HfO4Sn (Pmn21, no. 31)
functional: r2SCAN+rVV10
crystallographic density D_x: 8.16 g/cm³
energy relative to the most stable decomposition products: 29 meV atom⁻¹
cohesive energy of the solid: 6.47 eV/atom

NaCl-type SbTh
functional: GGA-PBE
volume: 32 Å^3/atom
lab value: volume = 31.52 Å³/atom (diffraction)

F6Li2Pb (R-3, no. 148)
functional: r2SCAN+rVV10
crystallographic density D_x: 5.17 g/cm³
energy relative to the most stable decomposition products: 106 meV atom⁻¹
cohesive energy of the solid: 3.86 eV/atom

CdCu3InZn (R3m, no. 160), (10-11) surface
functional: r²SCAN
E_ads of CH3 (this calculation's functional): 0.64 eV

BAs:Be ([Be] = 10^18.78 cm⁻³, growth temperature 900 °C, anion share 0.2)
functional: VASP (PBEsol)
remark: an upper limit
decimal logarithm of the compensation charge density in cm⁻³: 12

aluminum-doped 4H-SiC with a doping concentration of 10^18.3 cm⁻³, grown at 1350 °C, an anion share of 0.6 and a hydrogen pressure of 10^−1 bar
functional: HSE06 defect energies in mass action
remark: hydrogen from H2 or its compound with the anion, whichever gives it the lower chemical potential
log10 of the hole concentration in cm⁻³: 17.26
decimal logarithm of the compensation charge density in cm⁻³: 13.48
supersaturation expressed as a chemical potential difference: -0.342 eV

zinc-doped GaP with a dopant concentration of 10^18.8 cm⁻³, annealed at 550 °C after growth at 1000 °C, an anion share of 0.45 and a hydrogen partial pressure of 10^−1 bar
functional: VASP (PBEsol with hybrid band edges)
log10 of the hole concentration in cm⁻³: 18.71
acceptor level above the valence band maximum: 0.0451 eV
decimal logarithm of the compensation charge density in cm⁻³: 16.46
supersaturation expressed as a chemical potential difference: -0.415 eV

YAP (AlO3Y)
functional: G0W0 with the Bethe-Salpeter equation (from r2SCAN)
calculated optical band gap (G0W0-BSE): 7.71 eV
lowest direct excitonic transition energy from G₀W₀ and the Bethe–Salpeter equation: 7.71 eV
calculated electron–hole binding energy counted in the optical gap E_opt: 0.66 eV

CuKTe4Y2 (P2/m, no. 10)
functional: r²SCAN
crystallographic density D_x: 5.17 g/cm³
energy relative to the most stable decomposition products: 15 meV atom⁻¹
cohesive energy of the solid: 4.12 eV/atom

Y3Th5Ru8 (Pm-3m)
functional: r2SCAN+rVV10
formation energy: -0.4 eV/atom

BaInLuTe4 (Pmc21, no. 26)
functional: r2SCAN+rVV10
formation energy: -1.3 eV/atom

BaIrRhSb2 (I-4m2, no. 119)
functional: r2SCAN+rVV10
formation energy: -0.7 eV/atom